DFT results

- CV2 in P-3m1, -2.4% uniaxial strain along [11-20]: DFT-PBEsol volume per atom 10 Å3/atom [measured: unstrained CV2 (Pbcn): volume 10.99 Å³/atom (diffraction)]
- Ta5Nb3Pt2 in Amm2: PET-MAD-S 1.6 (machine-learned potential) volume per atom 17 Å3/atom
- tetragonal Sr₂MgLi in P4mm: PET-OMAD-S (machine-learned potential) volume per atom 36 Å3/atom
- monoclinic Zn₂Sn₂P₃As in C2: DFT-PBEsol volume per atom 23 Å3/atom